First-principles data

Crystal, Symmetry, System, measured, Theory, Remark, E_vac − EF [eV]
Al1 Ru1, No. 221, "(3 2 -1) free surface, off-cut from (110), not reconstructed", -, LDA on rescaled PBEsol geometries, not checked against measurements, 4.87
Ir-doped Ta(110) with 0.25 ML Ir substituted in the surface layer, -, -, -, RPBE, the added element's arrangement is assumed, 4.35
NiSi, Pnma, "(102) surface, outer planes as cut: Si/Si/Ni/Si at depths of 0.0/0.1/0.3/0.4 Å, axes: 5.2 × 3.4 × 5.6 Å", NiSi (Pnma): work function = 4.7 eV, RPBE//rev-vdW-DF2, not checked against measurements, 4.56
Al1 Ni1(201), No. 221, "unreconstructed, vicinal to Al-terminated (100), second most stable step-edge termination (PBEsol, mid-range chemical potentials), lowest-coordinated atom 6-fold Al, excess of 0.5 Al atoms per period relative to bulk plus terraces", "Al1 Ni1 (CsCl structure (B2), Pm-3m): work function = 4.81 eV ((110) face, photoemission low-energy cutoff)", LDA on rescaled PBEsol geometries, not checked against measurements, 4.56